First-principles data

[r²SCAN] SrEuCmNbO6 (space group P-1): site-projected magnetic moment of Eu = 6.64 μB
[r2SCAN+rVV10] Bi2HfCa (space group R-3m): imaginary dielectric function ε_2 (interband only) at 0.5 eV = 5.6, imaginary dielectric function ε_2 (interband only) at 0.75 eV = 7.8, imaginary dielectric function ε_2 (interband only) at 1 eV = 22, imaginary dielectric function ε_2 (interband only) at 1.25 eV = 23, imaginary dielectric function ε_2 (interband only) at 1.5 eV = 23, imaginary dielectric function ε_2 (interband only) at 2 eV = 8.6
[r²SCAN] AgCrSe2 (silver chromium diselenide) (space group R3m): electron band mass = 0.32 m_0
[r²SCAN] Fe2SrAsP (space group I4mm): ΔH_f = -0.71 eV atom⁻¹
[r2SCAN+rVV10] ScBeCsTe3 (space group Cmcm): electron band mass = 0.71 m_0
[r²SCAN] V2AlC (vanadium aluminum carbide) (space group R3m): average Bader charge of V = 1.02 e, average Bader charge of Al = -0.27 e, average Bader charge of C = -1.77 e
[r²SCAN] SrPtSi (space group P213): real dielectric function ε_1(633 nm) = 4.2, imaginary permittivity ε″ at 633 nm = 18
[r²SCAN] Mn2BaPN (space group Cmcm): main component V_zz of the EFG tensor at Ba = -5.85 ×10²¹ V/m², EFG asymmetry (Ba) = 0.38, Ba quadrupolar coupling magnitude = 33.4 MHz, highest-frequency Ba NQR line = 17.1 MHz, main component V_zz of the EFG tensor at Mn = 5.85 ×10²¹ V/m², EFG asymmetry (Mn) = 0.32
[r²SCAN] KSi (potassium silicide) (space group I41/acd): average Bader charge of K = 0.75 e, average Bader charge of Si = -0.75 e
[r2SCAN+rVV10] Hg2Te2Cl (space group P-1): calculated min. direct gap (incl. SOC) = 1.34 eV
[HSE] MnGe2O6 (space group C2/c): calculated lowest direct bandgap = 3.31 eV
[r²SCAN] AuMgY4 (space group F-43m): number of interstitial electrons per formula unit = 0.27
[r²SCAN] Au4ScLa (space group P4/mmm): volume per atom = 21.0 Å3/atom
[r²SCAN] Pt2Sc2Ge3 (space group Cmcm): average interband ε₂ between 800 and 2500 nm = 24
[r²SCAN] In5CoLa (space group P4/mmm): average Bader charge of La = 1.22 e, average Bader charge of Co = -0.45 e, average Bader charge of In = -0.15 e
[r2SCAN+rVV10] Hg2RbCs2Br7 (space group I4/mmm): electron band mass = 0.34 m_0
[r2SCAN+U] AlVW2O8 (space group P2/c): second-order elastic constant C44 = 115 GPa, second-order elastic constant C55 = 137 GPa, second-order elastic constant C66 = 93.7 GPa, second-order elastic constant C15 = 6.8 GPa, second-order elastic constant C25 = -21.8 GPa, second-order elastic constant C35 = -18.3 GPa
[r2SCAN+rVV10] WK3OS3Cl (space group Pca21): conduction-band effective mass along b = 1.5 m_0, electron effective mass along the c axis = 2.2 m_0, electron m* (∥ a) = 2.3 m_0
[r²SCAN] GaCaBaGeN (space group P21/m): mean atoms-in-molecules (AIM) basin volume for Ba = 27.0 Å3, mean atoms-in-molecules (AIM) basin volume for Ca = 15.0 Å3, mean atoms-in-molecules (AIM) basin volume for Ga = 18.7 Å3, mean atoms-in-molecules (AIM) basin volume for Ge = 36.3 Å3, mean atoms-in-molecules (AIM) basin volume for N = 19.1 Å3
[r2SCAN+rVV10] C13H18N2O6 (space group P-1): mean atoms-in-molecules (AIM) basin volume for C = 8.5 Å3, mean atoms-in-molecules (AIM) basin volume for H = 4.7 Å3, mean atoms-in-molecules (AIM) basin volume for O = 17.0 Å3, mean atoms-in-molecules (AIM) basin volume for N = 13.8 Å3
[r²SCAN] Al5Pd6Sc (space group Cmmm): main component V_zz of the EFG tensor at Sc = 0.60 ×10²¹ V/m², EFG asymmetry (Sc) = 0.85, Sc quadrupolar coupling magnitude = 3.21 MHz, highest-frequency Sc NQR line = 0.635 MHz
[r2SCAN+U] CoLiF4 (space group P21/c): mean atoms-in-molecules (AIM) basin volume for Li = 3.0 Å3, mean atoms-in-molecules (AIM) basin volume for Co = 7.2 Å3, mean atoms-in-molecules (AIM) basin volume for F = 13.4 Å3
[r²SCAN] BaAl2O4 (barium aluminate) (space group P212121): hole mass along the b-axis = 2.4 m_0, a-axis hole effective mass = 7.5 m_0, hole effective mass along [001] = 14 m_0
[r2SCAN+rVV10] MnCs2Po2S6 (space group P63/mcm): site-projected magnetic moment of Mn = 4.40 μB
[r²SCAN] RuMoNb2 (space group P4/mmm): Mo quadrupolar coupling magnitude = 3.30 MHz, highest-frequency Mo NQR line = 0.990 MHz, main component V_zz of the EFG tensor at Ru = -4.89 ×10²¹ V/m², EFG asymmetry (Ru) = 0.00, Ru quadrupolar coupling magnitude = 54.4 MHz, highest-frequency Ru NQR line = 16.3 MHz
[r2SCAN+U] WMg2Li3O6 (space group C2/m): net magnetic moment μ = 0.00 μB/atom
[r2SCAN+U] rutile VO2 (space group P42/mnm): incompressibility = 264 GPa [lab value: VO2 (monoclinic M1, P21/c): bulk modulus 213 GPa (300 K, high-pressure powder XRD)]
[r2SCAN+U] CrHfF6 (space group I4/mmm): electron band mass = 2.00 m_0
[r²SCAN] Ga2Ti3O (space group P4132): titanium 3d occupation number per atom = 2.9, E_F-referenced center of mass of the occupied Ti 3d partial DOS = -1.74 eV, gallium 4s occupation number per atom = 1.0, E_F-referenced center of mass of the occupied Ga 4s partial DOS = -7.68 eV, gallium 4p occupation number per atom = 2.5, E_F-referenced center of mass of the occupied Ga 4p partial DOS = -3.57 eV
[r²SCAN] Rb6IF12 (space group R-3): magnetization = 0.025 T
[r²SCAN] Re24Mo5 (space group I-43m): molybdenum 4d occupation number per atom = 5.2, E_F-referenced center of mass of the occupied Mo 4d partial DOS = -2.81 eV, rhenium 5d occupation number per atom = 5.9, E_F-referenced center of mass of the occupied Re 5d partial DOS = -3.41 eV
[r²SCAN] Sn3CuBa3 (space group C2/m): main component V_zz of the EFG tensor at Cu = 6.56 ×10²¹ V/m², EFG asymmetry (Cu) = 0.11, Cu quadrupolar coupling magnitude = 34.9 MHz, highest-frequency Cu NQR line = 17.5 MHz